Simulation summary

Within PET-OMat-S (machine-learned potential), rhombohedral nickel silver oxide Ni₃Ag₃O₄ (space group R3̄m) is found to have an atomic volume of 16.0 Å³/atom.
trigonal GaB₂NP₂ (space group P3m1) (keeping the GaB₂NAs₂ lattice) was studied in HSE06, where its computed energy gap equals 1.50 eV.
Within AM05, K2ScBiTe4 (space group P2/m) is found to have an E_f of -0.91 eV/atom.
hexagonal vanadium chromium boride V₃CrB₈ (space group P6/mmm) was studied in HSE06, where its atomic volume equals 7.8 Å³/atom.
rock-salt quicklime (space group Fm3̄m) was studied in PBEsol, where its atomic volume equals 13.6 Å³/atom. In the lab, it shows a volume of 13.91 Å³/atom (diffraction).
Within r²SCAN+D3(BJ), monoclinic ordered In₀.₅Ga₀.₅S₀.₅Se₀.₅ (space group Cm) ((001)-plane biaxial strain: -0.75%) is found to have a longest center-to-vertex distance in the Ga coordination polyhedron of 2.611 angstrom and a strain perpendicular to the (001) plane of 1.882 %.
tetragonal ordered CdSe₀.₅Te₀.₅ (space group P4̄m2) was studied in LDA, where its atomic volume equals 29.7 Å³/atom.
cubic ordered Al₀.₇₅In₀.₂₅Se (space group Pm3̄m) was studied in PBEsol, where its atomic volume equals 21.1 Å³/atom.
Within HSE06, SrH4O2Br2 (space group C2/m) is found to have a m_e* of 0.45 m0.
trigonal sodium calcium lanthanum fluoride NaCaLaF₆ (space group P3) was studied in SCAN (remark: doubtful: it includes the strain energy of another functional's geometry), where its E_f equals -4.07 eV/atom.
cubic manganese(II) hexafluorotitanate (space group Fm3̄m) (-2% uniaxial deformation along [111]) was studied in PBEsol, where its lowest q = 0 optical phonon frequency ν_opt (minus sign if imaginary) equals -36.81 cm⁻¹.
orthorhombic Zn-Pt-In compound ZnPt₂In (space group Pmm2) was studied in HSEsol, where its atomic volume equals 15.6 Å³/atom.